First-principles data

compound	space group	case	experimental value	method	calculated band-gap energy [eV]
rhombohedral Mg4KSb3	R-3m, rhombohedral	(0001) in-plane biaxial strain of +3%	-	DD-r2SCANH	1.44
cubic AlPtW6	Pm-3, cubic	-	-	HSE	0.00
3R-silver aluminum oxide	-	(0001) in-plane biaxial strain of +0.8%	unstrained AgAlO2 (3-layer polytype, R-3m): band gap 3.2 eV (powder, diffuse reflectance)	DFT-LDA	1.46
FeTaCSe2	P3m1	-	-	PBEsol+DMFT	0.00